Volume: calculated and measured

Cs5Sb8 (P21/c)
- calculated, r2SCAN+rVV10: 43.84 Å³/atom
- measured: 43.21 Å³/atom (diffraction)

Cs2TiO(P2O7) (P212121)
- calculated, r²SCAN: 17.98 Å³/atom
- measured: 17.94 Å³/atom (diffraction)

C21H19P (P1)
- calculated, r2SCAN+rVV10: 9.31 Å³/atom
- measured: 9.92 Å³/atom (200 K, diffraction)

K7BaY2B15O30 (R32)
- calculated, r²SCAN: 14.07 Å³/atom
- measured: 13.92 Å³/atom (296 K, diffraction)

antiperovskite Dy3InN
- calculated, r²SCAN: 22 Å³/atom
- calculated, GGA-PBE: 22.34 Å³/atom
- measured: 21.92 Å³/atom (diffraction)

alpha-SnO
- calculated, GGA-PBE: 18.97 Å³/atom
- calculated, rev-vdW-DF2: 17.91 Å³/atom
- calculated, LDA: 16.67 Å³/atom
- calculated, GGA-PBEsol: 17.19 Å³/atom
- calculated, HSE: 18.12 Å³/atom
- calculated, RPBE: 22.06 Å³/atom
- calculated, r²SCAN: 17.9 Å³/atom
- calculated, vdW-DF3-opt2: 17.84 Å³/atom
- measured: 17.46 Å³/atom (diffraction)
- measured: 18.13 Å³/atom (296 K, diffraction)

La5Si3 (I4/mcm)
- calculated, HSEsol: 27.17 Å³/atom
- calculated, PBE0: 28.02 Å³/atom
- calculated, HSE: 28.19 Å³/atom
- calculated, r²SCAN: 28.32 Å³/atom
- calculated, vdW-DF-cx: 26.78 Å³/atom
- calculated, LDA: 25.89 Å³/atom
- calculated, GGA-PBEsol: 26.6 Å³/atom
- calculated, GGA-PBE: 27.93 Å³/atom
- measured: 28.05 Å³/atom (diffraction)

LiAuF4 (C2/c)
- calculated, r²SCAN: 12.81 Å³/atom
- measured: 12.22 Å³/atom (diffraction)